Computed values

BaMgAuAg (#160), (11-20) facet, 9.5 Å slab by HSE06 hybrid DFT -> calculated energy gap 0.00 eV
RbBa2TaO5 (Immm), (100) surface, 8.1 Å film by HSE03 -> calculated energy gap 3.23 eV
ordered MgSe0.5Te0.5 (#156) by HISS -> calculated energy gap 3.02 eV
HfNb3C2N2 (#8) by r2SCAN meta-GGA -> calculated energy gap 0.00 eV
Pb4SnSSe4 (#87), (100) facet, 14.3 Å slab by HSE06 hybrid DFT -> calculated energy gap 0.83 eV
Mg2Au3Bi (P4/mmm), (101) surface, 6.3 Å film by r2SCAN+SOC -> calculated energy gap 0.00 eV
LaPtAuSi2 (#129) by HISS+SOC -> calculated energy gap 0.00 eV
1T-palladium disulfide by rMS-RPBEl -> calculated energy gap 0.00 eV [observed: PdS2 (Pbca): band gap = 0.7 eV]
SrO3 (#41), (100) facet, 14.7 Å slab by HSE12 -> calculated energy gap 4.81 eV
Y3ScC2Se2 (P3m1), (11-20) surface, 7.3 Å film by r2SCAN+D3(BJ)-ATM -> calculated energy gap 1.26 eV
Zr3O, (11-20) film, about 11 Å thick, with Ti for the outermost Zr by HSE06 hybrid DFT -> calculated energy gap 0.00 eV
La3Cu (Imm2), (100) surface, 7.2 Å film by HISS -> calculated energy gap 0.00 eV
Ba5Sr2, (11-20) film, about 10 Å thick ({110} on the underlying cubic axes), with Ca for the outermost Ba by HSE06 hybrid DFT -> calculated energy gap 0.00 eV
YbGa (#221), (110) facet, 5.0 Å slab by MS-PBEl (remark: 4f levels left out) -> calculated energy gap 0.00 eV
Sc2AsSe (R-3m) by DFT-LDA -> calculated energy gap 0.00 eV
CaNiGa4 (#51), (001) facet, 13.6 Å slab by BEEF-vdW -> calculated energy gap 0.00 eV
Ru2NiCu (#123), (110) facet, 9.0 Å slab by DFT-LDA -> calculated energy gap 0.00 eV
YPdGe2 (#11) by optPBE-vdW -> calculated energy gap 0.00 eV
Hg2Zn3S5 (Imm2), (100) surface, 5.9 Å film by HSE06 hybrid DFT -> calculated energy gap 2.64 eV
RhBr3 (C2/m), sheet, 1 layer by HISS -> calculated energy gap 3.63 eV
Al3BP4 (#8) by evGW0@r2SCAN -> calculated energy gap 2.17 eV
SrRu2GeAs (#107) by r2SCAN meta-GGA -> calculated energy gap 0.00 eV
RbKS (Pnma), (010) surface, 9.9 Å film by DFT (PBEsol) -> calculated energy gap 1.81 eV
tetragonal Ba2CaReO6 by HSE06 hybrid DFT -> calculated energy gap 0.00 eV